Computed values

crystal & space group & case & theory & remark & result & experiment \\
\hline
1T-SnSSe & - & - & PBE+D3(BJ) & - & ρ 5.291 g/cc; mean NN distance 2.643 angstrom; lattice parameter a 3.753 angstrom; unit-cell edge length c 5.910 angstrom; average Sn-site bond length (6 nearest neighbors) 2.657 angstrom & - \\
rorisite (CaFCl) & - & - & PBE & - & ρ 2.956 g/cc; mean NN distance 2.578 angstrom; lattice parameter a 3.914 angstrom; unit-cell edge length c 6.932 angstrom; average Ca-site bond length (4 nearest neighbors) 2.375 angstrom & a = 3.894, c = 6.818 Å (PbFCl type, single crystal, X-ray diffraction) \\
As2 B1 Ga2 Sb1 & P3m1 & - & r2SCAN & - & ρ 5.497 g/cc; mean NN distance 2.298 angstrom; lattice parameter a 3.904 angstrom; unit-cell edge length c 9.654 angstrom; average B-site bond length (4 nearest neighbors) 2.299 angstrom & - \\
zincblende hafnium carbide & - & - & PBEsol & - & ρ 10.15 g/cc; mean NN distance 2.163 angstrom; lattice parameter a 4.995 angstrom; minimum nearest-neighbour distance for Hf 2.163 angstrom & HfC (fcc, Fm-3m): density 12.76 g/cm³ \\
Co1 Ni1 Ru2 & Cm & - & PBEsol & - & ρ 11.14 g/cc; mean NN distance 2.519 angstrom; lattice parameter a 8.538 angstrom; b 2.586 angstrom; unit-cell edge length c 4.386 angstrom; lattice angle β of the conventional cell 100.2 degrees & - \\
La1 Y1 & P-6m2 & - & LDA & - & ρ 6.046 g/cc; mean NN distance 3.522 angstrom; lattice parameter a 3.552 angstrom; unit-cell edge length c 5.726 angstrom; average La-site bond length (12 nearest neighbors) 3.537 angstrom & - \\
Cd1 Li2 Sb2 Sr1 & Pmc2$_1$ & - & PBEsol & - & ρ 5.010 g/cc; mean NN distance 2.901 angstrom; lattice parameter a 4.604 angstrom; b 8.321 angstrom; unit-cell edge length c 7.917 angstrom; average Li-site bond length (first coordination sphere) 3.396 angstrom & - \\
Ag5 Ba2 La1 Te6 & C2/m & - & PBEsol & - & ρ 6.894 g/cc; mean NN distance 2.877 angstrom; lattice parameter a 15.01 angstrom; b 4.646 angstrom; unit-cell edge length c 11.87 angstrom; lattice angle β of the conventional cell 90.71 degrees & - \\
HfNb5C3Ge3 & P3m1 & - & PBEsol & - & ρ 7.344 g/cc; mean NN distance 2.266 angstrom; lattice parameter a 3.193 angstrom; unit-cell edge length c 22.98 angstrom; average Nb-site bond length (first coordination sphere) 2.205 angstrom & - \\
Al2 As1 Ga1 N2 & Imm2 & - & PBE & - & ρ 4.450 g/cc; mean NN distance 2.024 angstrom; lattice parameter a 3.288 angstrom; b 10.60 angstrom; unit-cell edge length c 4.852 angstrom; average N-site bond length (4 nearest neighbors) 1.963 angstrom & - \\
Hg2 Sr1 & P6/mmm & - & r2SCAN & - & ρ 9.366 g/cc; mean NN distance 3.104 angstrom; lattice parameter a 5.021 angstrom; unit-cell edge length c 3.969 angstrom; average Hg-site bond length (3 nearest neighbors) 2.899 angstrom & a = 4.929, c = 3.869 Å (AlB2 type) \\
C1 N3 Nb4 & C2/m & P-3m1 atomic arrangement & PBE & - & ρ 8.155 g/cc; mean NN distance 2.201 angstrom & - \\
CuAu-ordered GaAlN$_2$ & - & - & PBE & - & ρ 4.625 g/cc; mean NN distance 1.923 angstrom; lattice parameter a 3.168 angstrom; unit-cell edge length c 4.462 angstrom; minimum nearest-neighbour distance for Ga 1.969 angstrom & - \\
perovskite potassium nickel trifluoride & - & +3% (001) biaxial strain & PBE & - & ρ 3.685 g/cc; mean NN distance 2.212 angstrom; shortest K–neighbor distance in the first coordination shell 2.890 angstrom; distance from potassium to the furthest atom in its first coordination sphere 2.957 angstrom; lattice strain perpendicular to the (001) planes -1.719 % & unstrained KNiF3 (perovskite, Pm-3m): density 3.99 g/cm³ \\
Al1 Au1 Cd1 S4 & R3m & - & PBEsol & - & ρ 5.295 g/cc; mean NN distance 2.433 angstrom; lattice parameter a 3.962 angstrom; unit-cell edge length c 32.15 angstrom; average S-site bond length (first coordination sphere) 2.469 angstrom & - \\
cubic barium zirconate & - & +2.4% (110) biaxial strain & PBE & - & ρ 5.873 g/cc; mean NN distance 2.297 angstrom; shortest Ba–neighbor distance in the first coordination shell 2.945 angstrom; distance from barium to the furthest atom in its first coordination sphere 3.064 angstrom; lattice strain perpendicular to the (110) planes -1.563 % & unstrained BaZrO3 (perovskite type, Pm-3m): density 6.232 g/cm³ (X-ray cell volume) \\
As1 Ga6 P2 Sb3 & Pmm2 & - & PBEsol & - & ρ 5.193 g/cc; mean NN distance 2.493 angstrom; lattice parameter a 4.115 angstrom; b 4.115 angstrom; unit-cell edge length c 17.38 angstrom; average Ga-site bond length (4 nearest neighbors) 2.519 angstrom & - \\
tantalum trialuminide & P4/mmm & - & PBEsol & - & ρ 6.617 g/cc; mean NN distance 2.782 angstrom; lattice parameter a 2.782 angstrom; unit-cell edge length c 8.491 angstrom; average Al-site bond length (8 nearest neighbors) 2.834 angstrom & TaAl3 (I4/mmm): density 7.02 g/cm³ (given as specific gravity) \\
anti-Ruddlesden–Popper Ca4As2O & I4/mmm & - & PBEsol & - & ρ 3.488 g/cc; mean NN distance 2.551 angstrom; lattice parameter a 4.508 angstrom; unit-cell edge length c 15.28 angstrom; average Ca-site bond length (2 nearest neighbors) 2.514 angstrom & a = 4.537 Å \\
Nb1 S3 Se1 W1 & P3m1 & - & PBE+D3(BJ) & - & ρ 6.732 g/cc; mean NN distance 2.457 angstrom; lattice parameter a 3.258 angstrom; unit-cell edge length c 12.13 angstrom; average Nb-site bond length (6 nearest neighbors) 2.456 angstrom & - \\
rock-salt VN & Fm-3m & - & PBE & - & ρ 6.185 g/cc; mean NN distance 2.058 angstrom; lattice parameter a 4.116 angstrom; average N-site bond length (6 nearest neighbors) 2.058 angstrom & density 6.04 g/cm³ (B1 rock-salt, directly measured, not X-ray), a = 4.128 Å (NaCl type) \\
Ge1 O8 Si2 W1 & P3 & - & r2SCAN & - & ρ 3.406 g/cc; mean NN distance 1.650 angstrom; lattice parameter a 5.164 angstrom; unit-cell edge length c 9.302 angstrom; average W-site bond length (4 nearest neighbors) 1.908 angstrom & - \\
C2 Ge2 Si3 Zr1 & Cm & - & PBEsol & - & ρ 4.876 g/cc; mean NN distance 2.075 angstrom; lattice parameter a 10.12 angstrom; b 3.050 angstrom; unit-cell edge length c 7.713 angstrom; lattice angle β of the conventional cell 99.39 degrees & - \\
Al1 Mo1 N2 & P-3m1 & - & r2SCAN & - & ρ 6.822 g/cc; mean NN distance 2.055 angstrom; lattice parameter a 2.833 angstrom; unit-cell edge length c 5.286 angstrom; average Al-site bond length (6 nearest neighbors) 2.004 angstrom & - \\
Ag1 Co3 W2 & R-3m & - & PBE & - & ρ 13.40 g/cc; mean NN distance 2.542 angstrom; lattice parameter a 4.785 angstrom; unit-cell edge length c 12.23 angstrom; average W-site bond length (16 nearest neighbors) 2.879 angstrom & - \\
Nd2TiAlO6 & P4/mmm & - & PBE & not the ground state & ρ 6.639 g/cc; mean NN distance 2.064 angstrom; lattice parameter a 3.868 angstrom; unit-cell edge length c 7.679 angstrom; average Nd-site bond length (12 nearest neighbors) 2.729 angstrom & - \\
Sc2RuFeO6 & R3 & - & PBE & - & ρ 5.074 g/cc; mean NN distance 2.022 angstrom; lattice parameter a 5.225 angstrom; unit-cell edge length c 14.24 angstrom; average Sc-site bond length (6 nearest neighbors) 2.134 angstrom & - \\
strontium & Fm-3m & - & PBE & - & ρ 2.655 g/cc; mean NN distance 4.264 angstrom; lattice parameter a 6.030 angstrom; average Sr-site bond length (12 nearest neighbors) 4.264 angstrom & density 2.6 g/cm³ (α (fcc)), a = 6.085 Å (α, fcc, 298 K) \\
As1 Mg1 V1 & Fmm2 & - & PBEsol & - & ρ 4.970 g/cc; mean NN distance 2.550 angstrom; lattice parameter a 4.434 angstrom; b 13.40 angstrom; unit-cell edge length c 10.13 angstrom; average Mg-site bond length (first coordination sphere) 2.977 angstrom & - \\
Fe1 Pd2 Pt1 & F-43m & - & PBEsol & - & ρ 13.43 g/cc; mean NN distance 2.651 angstrom; lattice parameter a 6.121 angstrom; average Pd-site bond length (8 nearest neighbors) 2.651 angstrom & - \\
SrCaZr2O6 & Pmm2 & - & PBE & - & ρ 4.619 g/cc; mean NN distance 2.140 angstrom; lattice parameter a 4.126 angstrom; b 8.255 angstrom; unit-cell edge length c 4.286 angstrom; average Ca-site bond length (4 nearest neighbors) 2.405 angstrom & - \\
Ag8 O3 S1 & P-42m & - & PBEsol & - & ρ 6.894 g/cc; mean NN distance 2.062 angstrom; lattice parameter a 4.722 angstrom; average Ag-site bond length (first coordination sphere) 2.042 angstrom & - \\